Computed values

LaPd2Ge2 in I4/mmm, No. 139, at 6 GPa by LDA -> D(E) averaged from about 0.2 eV below to about 0.2 eV above EF 0.559 states/eV per atom
AgCuAl in P3m1 by r2SCAN -> D(E) averaged from about 0.2 eV below to about 0.2 eV above EF 0.293 states/eV per atom, mean carrier speed at the Fermi energy 9.555 10⁵ m/s
ReSSe, atomically thin sheet by PBEsol -> D(E) averaged from about 0.2 eV below to about 0.2 eV above EF 0.555 states/eV per atom, average two-dimensional elastic modulus E2D 123.7 N/m
HfZrTiN3 in Imm2, +0.8% biaxial strain in the (001) plane by LDA -> D(E) averaged from about 0.2 eV below to about 0.2 eV above EF 0.394 states/eV per atom
MoGeSi in I4mm, No. 107, +2% biaxial strain in the (001) plane by LDA (remark: doubtful) -> D(E) averaged from about 0.2 eV below to about 0.2 eV above EF 0.137 states/eV per atom
CuSn2ZnO4 in P4mm, No. 99 by LDA -> D(E) averaged from about 0.2 eV below to about 0.2 eV above EF 0.245 states/eV per atom
Ni2P in P-62m, No. 189 by PBEsol -> D(E) averaged from about 0.2 eV below to about 0.2 eV above EF 0.611 states/eV per atom
Na2HgSn in F-43m, No. 216 by r2SCAN -> D(E) averaged from about 0.2 eV below to about 0.2 eV above EF 0.111 states/eV per atom
FeCoPdNi in Pmmm, No. 47 by PBEsol -> D(E) averaged from about 0.2 eV below to about 0.2 eV above EF 0.743 states/eV per atom, spin polarization near EF -58.03 %, maximum site-projected spin moment 2.850 Bohr magnetons
La2TiCoS6 in Fm-3m, No. 225 by r2SCAN (remark: doubtful) -> D(E) averaged from about 0.2 eV below to about 0.2 eV above EF 0.141 states/eV per atom, spin polarization near EF 94.08 %, maximum site-projected spin moment 0.832 Bohr magnetons
MoVP2Br2 in P-6m2, No. 187 by r2SCAN+rVV10 -> D(E) averaged from about 0.2 eV below to about 0.2 eV above EF 1.009 states/eV per atom
BeGeCTe in R3m, No. 160, on the lattice of BeSnCTe by LDA -> D(E) averaged from about 0.2 eV below to about 0.2 eV above EF 0.576 states/eV per atom, mean carrier speed at the Fermi energy 5.906 10⁵ m/s
Pt2CoNi2Al5 in C2/m, No. 12, -0.8% uniaxial strain along [010] by PBEsol -> D(E) averaged from about 0.2 eV below to about 0.2 eV above EF 0.424 states/eV per atom, strain energy Es 0.435 meV atom⁻¹, uniaxial stress (+ tensile, − compressive) -1.123 GPa
AgCuPtSn in F-43m, No. 216 by PW91 -> D(E) averaged from about 0.2 eV below to about 0.2 eV above EF 0.364 states/eV per atom, mean carrier speed at the Fermi energy 9.125 10⁵ m/s
TaTi2VSi4 in Pmm2, No. 25 by LDA (remark: doubtful: the k-mesh, or the interpolation on it, may be too coarse) -> D(E) averaged from about 0.2 eV below to about 0.2 eV above EF 0.594 states/eV per atom
VSe2, atomically thin sheet, +0.8% biaxial strain in its plane by PBE (remark: not the ground state; doubtful) -> D(E) averaged from about 0.2 eV below to about 0.2 eV above EF 0.493 states/eV per atom, maximum site-projected spin moment 0.691 Bohr magnetons
InAs in C2/m, No. 12, on the lattice of InSb by LDA -> D(E) averaged from about 0.2 eV below to about 0.2 eV above EF 0.688 states/eV per atom, mean carrier speed at the Fermi energy 7.886 10⁵ m/s
WTiO4 in Cmmm, +1% uniaxial strain along [001] by PW91 -> D(E) averaged from about 0.2 eV below to about 0.2 eV above EF 0.608 states/eV per atom
B27 FeB by PBE -> D(E) averaged from about 0.2 eV below to about 0.2 eV above EF 0.799 states/eV per atom, spin polarization near EF -71.62 %, maximum site-projected spin moment 1.234 Bohr magnetons; vs measured: ordered moment = 1.1 μB (for Fe, 4 K, magnetisation)
orthorhombic NiGe, +1.6% biaxial strain in the (001) plane by PBEsol -> D(E) averaged from about 0.2 eV below to about 0.2 eV above EF 0.286 states/eV per atom
LaCrGe3 in P63/mmc, No. 194 by LDA -> D(E) averaged from about 0.2 eV below to about 0.2 eV above EF 0.392 states/eV per atom, spin polarization near EF -48.98 %, maximum site-projected spin moment 1.386 Bohr magnetons; vs measured: ordered moment = 1.22 μB (hexagonal BaNiO3-type, for Cr, neutron diffraction)
ordered Si2.5Sn0.5C2 in R3m, No. 160, at 4.5 GPa by rev-vdW-DF2 -> D(E) averaged from about 0.2 eV below to about 0.2 eV above EF 0.223 states/eV per atom
BeCo2Si in Fm-3m, No. 225 by r2SCAN -> D(E) averaged from about 0.2 eV below to about 0.2 eV above EF 0.346 states/eV per atom, mean carrier speed at the Fermi energy 3.283 10⁵ m/s
AuAg2Sn3 in Cmmm, No. 65 by LDA -> D(E) averaged from about 0.2 eV below to about 0.2 eV above EF 0.378 states/eV per atom